First-principles data

Formula  Space group  System  Method  Result  experiment
alpha-Ga  -  -1.6% uniaxial strain parallel to [010]  GGA-PBEsol  lattice parameter a 4.523 Å; lattice constant b 7.524 Å; lattice parameter c 4.526 Å; crystal density 6.014 g/cm3; mean NN distance 2.481 Å; distance from gallium to the closest atom in its first coordination shell 2.481 Å  Ga (Cmce): a = 4.521, b = 7.662, c = 4.527 Å (293 K, on the paper's own axes); unstrained Ga (alpha (A11), Cmce): density = 5.91 g/cm³
Lu2AuAlSe5  P3m1  at 2 GPa  rev-vdW-DF2  lattice parameter a 3.922 Å; lattice parameter c 15.41 Å; crystal density 7.836 g/cm3; mean NN distance 2.670 Å; distance from selenium to the closest atom in its first coordination shell 2.593 Å; longest Se–X distance (X = first-shell neighbor) 2.955 Å  -
TiZrHf2O8  Pm  +1.6% uniaxial strain parallel to [010]  GGA-PBEsol  lattice parameter a 5.320 Å; lattice constant b 3.447 Å; lattice parameter c 7.509 Å; crystal density 7.766 g/cm3; mean NN distance 2.017 Å; distance from titanium to the closest atom in its first coordination shell 1.930 Å  -
Pb3SnZr2O9  Cmmm  at 12 GPa  r²SCAN  lattice parameter a 5.728 Å; lattice constant b 17.21 Å; lattice parameter c 4.051 Å; crystal density 8.873 g/cm3; mean NN distance 2.153 Å  -